{"formula": "W3S5Te", "sg": "No. 8", "case": "freestanding sheet, 2 monolayers", "xc": "PBE+D3(BJ)", "remark": "doubtful", "ionization energy [eV]": 4.3}
{"formula": "TaAsP", "case": "(100) slab, ca. 12 Å thick, in the ordered crystal's own setting, outermost As sites occupied by Sb", "xc": "r²SCAN", "work function [eV]": 4.7}
{"formula": "Rb4MoSeS3", "sg": "No. 160", "xc": "GGA-PBE", "hole mass (harmonic mean over directions) [m_e]": 2.503, "largest spin moment on one atom [μB]": 1.405, "energy of mixing from Rb4MoS4 and Rb4MoSe4 in the P-43m structure [meV/atom]": 0.290}
{"formula": "Li4SiO4", "sg": "No. 63", "xc": "GGA-PBEsol", "hole mass (harmonic mean over directions) [m_e]": 2.679}
{"formula": "Ta5Si3", "sg": "No. 69", "case": "neutral missing Si atom (10-fold site), supercell size: 32 atoms", "xc": "GGA-PBEsol", "mean outward shift of the defect site's first shell of neighbours [Å]": -0.017, "largest shift of a host atom [Å]": 0.062}
{"formula": "NaO4I", "sg": "C2/c", "case": "F substituting for O, 1 in 16", "xc": "HSE06@PBE", "calculated gap between filled and empty levels [eV]": 1.535, "net spin moment of the cell [μB]": 1, "largest spin moment on one atom [μB]": 0.153}
{"formula": "CdZn5S5O", "sg": "P3m1", "xc": "SevenNet-0 (machine-learned potential)", "remark": "doubtful: the cell and its end members may not have kept one structure", "energy of mixing from CdZn5O6 and CdZn5S6 in the P3m1 structure [meV/atom]": 64.46}
{"formula": "TiV7Al4C4", "sg": "Pm", "xc": "optB88-vdW", "remark": "doubtful: it includes the strain energy of another functional's geometry", "formation energy [eV per atom]": -0.6}
{"formula": "W2PN3", "sg": "No. 8", "xc": "GGA-PBEsol", "hole mass (harmonic mean over directions) [m_e]": 0.494, "shear modulus (Hill average) [GPa]": 162.9, "Young's modulus (Hill average) [GPa]": 413.7, "highest zone-centre vibration of the computed cell [cm⁻¹]": 1046, "energy of mixing from WN2 and WP2 in the P-6m2 structure [meV/atom]": 134.4, "Poisson's ratio (Hill average)": 0.270}
{"formula": "Nb5MoN6", "sg": "No. 187", "case": "Bi replacing Nb (site 3 of 3), 20% Bi-doped", "xc": "GGA-PBEsol", "density of states within about 0.4 eV of the Fermi level [states/eV per atom]": 0.421}
{"formula": "TiSiO4", "sg": "No. 65", "case": "(100) slab, 12.6 Å thick film", "xc": "GGA-PBE", "ionization energy [eV]": 7.6}
{"formula": "Cd2SnO4", "sg": "No. 55", "observed": "a = 5.546, b = 9.888, c = 3.193 Å (diffraction, on the paper's own axes)", "xc": "GGA-PBEsol", "lattice constant a [Å]": 5.578, "lattice constant b [Å]": 9.917, "lattice constant c [Å]": 3.199, "density [g/cm³]": 7.649, "mean distance to the nearest neighbour [Å]": 2.132, "shortest distance between two atoms [Å]": 2.059}
{"formula": "AuHg3SO", "sg": "Pmm2", "xc": "DFT-LDA", "remark": "doubtful: it includes the strain energy of another functional's geometry", "energy of mixing from AuHg3O2 and AuHg3S2 in the Pmma structure [meV/atom]": 16.51}
{"formula": "Co3Si", "sg": "No. 194", "case": "(0001) slab, 3.9 Å thick film", "xc": "optB88-vdW", "density of states within about 0.2 eV of the Fermi level [states/eV per atom]": 2.243}
{"formula": "AlCdZr2Ni4In2", "sg": "No. 38", "xc": "GGA-PBEsol", "formation energy [eV per atom]": -0.3}
{"formula": "wurtzite CdSe", "case": "(10-10) slab, 11.2 Å thick film", "observed": "CdSe (P63mc): electron affinity 4.95 eV (approximate value)", "xc": "HSE06@PBE", "electron affinity [eV]": 4.3}
{"formula": "TaWMo2", "sg": "No. 225", "case": "(110) slab, 6.7 Å thick film", "xc": "optB88-vdW", "remark": "doubtful", "density of states within about 0.2 eV of the Fermi level [states/eV per atom]": 1.045}
{"formula": "C", "case": "substitutional N atom in a sheet, on 1 of 32 sublattice sites", "xc": "r²SCAN", "remark": "doubtful: the moment doesn't fit the electron count, so bands are partly filled on this k-mesh", "net spin moment of the cell [μB]": 0.556, "largest spin moment on one atom [μB]": 0.072}
{"formula": "L11 PtCu", "case": "(10-10) slab, 3.9 Å thick film", "xc": "r²SCAN", "remark": "doubtful: it includes the strain energy of another functional's geometry", "surface energy [J/m²]": 1.9}
{"formula": "baddeleyite TiO2", "case": "(001) slab, 7.5 Å thick film", "observed": "TiO2 (rutile, P42/mnm): mean surface energy 2.2 J/m² (calorimetry)", "xc": "WC", "remark": "doubtful: it includes the strain energy of another functional's geometry", "surface energy [J/m²]": 0.9}
{"formula": "sinoite (Si2N2O)", "case": "(110) slab, 9.3 Å thick film", "xc": "DFT-LDA", "ionization energy [eV]": 6.9}
{"formula": "NbReSi", "sg": "P-62m", "case": "(10-10) surface, 17.9 Å film", "observed": "bulk NbReSi (phase not stated): band gap 0 eV (a metal, no gap)", "xc": "r²SCAN", "calculated band gap [eV]": 0.0}
{"formula": "Na4SeSO8", "sg": "No. 22", "xc": "PBE+D3(BJ)", "remark": "doubtful: it includes the strain energy of another functional's geometry", "energy of mixing from Na2SO4 and Na2SeO4 in the Fddd structure [meV/atom]": 3.425}
{"formula": "hcp Hf", "sg": "P63/mmc", "case": "(10-10) surface, 11.0 Å film", "xc": "r²SCAN", "remark": "doubtful: it includes the strain energy of another functional's geometry", "surface energy [J/m²]": 2.1}